Calculated properties

- ZrW2 (Fd-3m), uniaxial strain ∥ [111]: -1.2%: PW91 DOS near EF (about ±0.2 eV) 0.469 states/eV per atom, energy difference ΔE with respect to the unstrained lattice 1.986 meV/atom, longitudinal stress in uniaxial tension (+) or compression (−) -2.880 GPa
- A15 Mo3Si (Pm-3n): DFT (LDA) (remark: doubtful) DOS near EF (about ±0.2 eV) 0.509 states/eV per atom
- RhCoPd2 (C2/m): DFT-PBE DOS near EF (about ±0.2 eV) 1.282 states/eV per atom, average Fermi velocity 2.983 10⁵ m/s, degree of spin polarisation around EF -36.23 %, maximum spin magnetic moment on a single atom 2.007 μB
- GeTaCSn (Pmm2): DFT-PBE DOS near EF (about ±0.2 eV) 0.565 states/eV per atom, average Fermi velocity 4.637 10⁵ m/s
- CrNiAs2Se6 (C2): DFT (LDA) DOS near EF (about ±0.2 eV) 0.282 states/eV per atom, degree of spin polarisation around EF -13.56 %, maximum spin magnetic moment on a single atom 2.177 μB
- NiAs-type SnCu (P63/mmc): DFT-r2SCAN DOS near EF (about ±0.2 eV) 0.314 states/eV per atom, average Fermi velocity 11.57 10⁵ m/s
- LaB6 (Pm-3m), at 4 GPa: DFT (LDA) DOS near EF (about ±0.2 eV) 0.131 states/eV per atom
- Fe2Ni (I4/mmm): WC DOS near EF (about ±0.2 eV) 0.820 states/eV per atom, average Fermi velocity 3.551 10⁵ m/s, degree of spin polarisation around EF -30.91 %, maximum spin magnetic moment on a single atom 2.524 μB
- Ru2RhPt (P2/m), at 5 GPa: DFT-PBEsol DOS near EF (about ±0.2 eV) 1.158 states/eV per atom, average Fermi velocity 4.665 10⁵ m/s
- TiGeSi (C2/c), ε_biax = -1.6% in the (001) plane: DFT-PBE DOS near EF (about ±0.2 eV) 0.364 states/eV per atom
- CuO (P42/mmc), ε_biax = +3% in the (100) plane: TPSS DOS near EF (about ±0.2 eV) 0.555 states/eV per atom, average Fermi velocity 3.002 10⁵ m/s
- ScNi3 (Pm-3m): DFT (LDA) DOS near EF (about ±0.2 eV) 1.173 states/eV per atom, average Fermi velocity 2.024 10⁵ m/s, maximum spin magnetic moment on a single atom 0.000 μB
- GaBAsBi (R3m): r2SCAN+rVV10 DOS near EF (about ±0.2 eV) 0.350 states/eV per atom
- Bi2RuScO6 (P4/mmm), at 8 GPa: DFT-r2SCAN DOS near EF (about ±0.2 eV) 0.270 states/eV per atom, degree of spin polarisation around EF -63.40 %, maximum spin magnetic moment on a single atom 0.774 μB
- AlZn (P-6m2): DFT-PBE DOS near EF (about ±0.2 eV) 0.353 states/eV per atom, average Fermi velocity 14.84 10⁵ m/s
- Nb2B (P-3m1): DFT-PBE DOS near EF (about ±0.2 eV) 0.661 states/eV per atom, average Fermi velocity 3.903 10⁵ m/s
- B2 ScRu (Pm-3m), at 6 GPa: DFT-PBE DOS near EF (about ±0.2 eV) 0.896 states/eV per atom, average Fermi velocity 5.254 10⁵ m/s
- PbSiBi2 (R3m): DFT-PBEsol DOS near EF (about ±0.2 eV) 0.418 states/eV per atom, average Fermi velocity 5.919 10⁵ m/s
- TiPt3Si3Ge (Pm), -2% uniaxial strain along [010]: DFT-PBE DOS near EF (about ±0.2 eV) 0.557 states/eV per atom
- Zr2Si (R-3m): DFT (LDA) DOS near EF (about ±0.2 eV) 0.388 states/eV per atom, average Fermi velocity 2.816 10⁵ m/s
- ZrPtSi4 (Amm2): WC DOS near EF (about ±0.2 eV) 0.470 states/eV per atom
- cubic perovskite KCuF3: DFT (LDA) DOS near EF (about ±0.2 eV) 0.336 states/eV per atom
- TaHfMoC3 (P3m1): DFT-r2SCAN DOS near EF (about ±0.2 eV) 0.389 states/eV per atom
- InAlSb2 (P-6m2): LAK DOS near EF (about ±0.2 eV) 0.641 states/eV per atom, average Fermi velocity 5.631 10⁵ m/s
- YAuOTe (P3m1): DFT-PBEsol DOS near EF (about ±0.2 eV) 0.343 states/eV per atom, average Fermi velocity 2.989 10⁵ m/s
- NbPI (P-6m2): rSCAN DOS near EF (about ±0.2 eV) 0.885 states/eV per atom
- MoReS4, sheet: DFT (LDA) DOS near EF (about ±0.2 eV) 0.508 states/eV per atom
- BiSbO2Te2 (Cmmm): DFT (LDA) DOS near EF (about ±0.2 eV) 0.366 states/eV per atom
- Co (Fm-3m): DFT-PBE DOS near EF (about ±0.2 eV) 1.125 states/eV per atom, average Fermi velocity 3.832 10⁵ m/s, degree of spin polarisation around EF -73.50 %, maximum spin magnetic moment on a single atom 1.685 μB [experimental value: Co (cubic close-packed (fcc), nanocrystalline, Fm-3m): ordered moment = 1.8 μB (film, 21.6 nm, for Co, 300 K, SQUID magnetometry)]
- HfZr3CN3 (R3m), ε_biax = +1.2% in the (0001) plane: DFT-PBE DOS near EF (about ±0.2 eV) 0.312 states/eV per atom, energy difference ΔE with respect to the unstrained lattice 5.020 meV/atom, average in-plane stress (tensile positive) 5.507 GPa
- Zr2TiVSi4 (Pmmm), at 7.5 GPa: WC DOS near EF (about ±0.2 eV) 0.515 states/eV per atom
- MnCoPdNi (Pmmm), ε_biax = -0.5% in the (001) plane: DFT-PBEsol DOS near EF (about ±0.2 eV) 1.283 states/eV per atom, degree of spin polarisation around EF -5.73 %, maximum spin magnetic moment on a single atom 3.095 μB, energy difference ΔE with respect to the unstrained lattice 0.561 meV/atom, average in-plane stress (tensile positive) -1.153 GPa